Computed values

GaAl5As6 in Pmm2, no. 25 by GGA-PBEsol => volume 23 Å³ per atom
KYTe2 in R3m, no. 160 by PET-OMat-S (machine-learned potential) => volume 36 Å³ per atom
NbSiP in P4/nmm, no. 129 by r²SCAN => volume 15 Å³ per atom
Nb2CP2 in C2/m, no. 12 by r²SCAN+D3(BJ) => volume 14 Å³ per atom
zinc-blende GaN, biaxial ε∥ = +1.2%, (110) plane by PBEsol+D3(BJ) => volume 11 Å³ per atom; vs measured: unstrained GaN (P63mc): volume = 11.52 Å³/atom (diffraction)
RbNa2CuO2 in Pnnm, no. 58 by GGA-PBEsol => volume 18 Å³ per atom
Cu2CdSiSeTe3 in Cm, no. 8 by GGA-PBEsol => volume 26 Å³ per atom
TaAlRu3 in Cmcm by r²SCAN+SOC => volume 14 Å³ per atom
TaNbPt2Au8 in C2/m by r²SCAN+SOC => volume 17 Å³ per atom
TiAl in Pmma, no. 51 by PET-OMAD-S (machine-learned potential) => volume 16 Å³ per atom
Sn4AsBr5 in C2/m, no. 12 by r²SCAN => volume 34 Å³ per atom
Au10InSn in C2/m by HSE => volume 18 Å³ per atom